ordered Hf0.5Ti0.5Si (Cmmm, #65)
functional: optB86b-vdW
average volume per atom: 16 Å³/atom

BiNi2AgO4 (C2/m, #12)
functional: r2SCAN
largest local spin magnetic moment μ_spin: 1.550 μ_B

MoTiSi4 (Cmme, #67)
functional: MACE-MPA-0 (machine-learned potential)
average volume per atom: 14 Å³/atom

PbH2GeO4 (I-42d, #122), under an applied pressure of 6 GPa
functional: r2SCAN
average volume per atom: 11 Å³/atom

Ti2TaHfO8 (Cmmm, #65)
functional: PBEsol
largest local spin magnetic moment μ_spin: 0.327 μ_B

I2O5 (P2_1/c, #14), (010) plane strained biaxially by -3%
functional: vdW-DF-C09
calculated minimum direct band gap: 2.628 eV

LiCl (P6_3/mmc, #194)
functional: GLLB-SC
remark: doubtful
hole effective mass mh* harmonically averaged over directions: 1.652 m_0

VOCl (Pmmn, #59), (001) plane strained biaxially by -1.6%
functional: vdW-DF2
average volume per atom: 17 Å³/atom
observed: unstrained VOCl (Pmmn): volume = 16.44 Å³/atom (diffraction)